Benchmark for Ca14Si19 (R-3c)

### Formation energy
| source | value | notes |
|---|---|---|
| r2SCAN | -0.526 eV/atom | calculated |
| expt. | -1465 kJ/mol, or -0.4602 eV/atom | formation enthalpy, powder, 298 K, Knudsen effusion mass spectrometry and microbalance |
| expt. | -1500 kJ/mol, or -0.46 eV per atom | formation enthalpy, give or take 0.024, at 298 K, from vapour pressures by Knudsen effusion |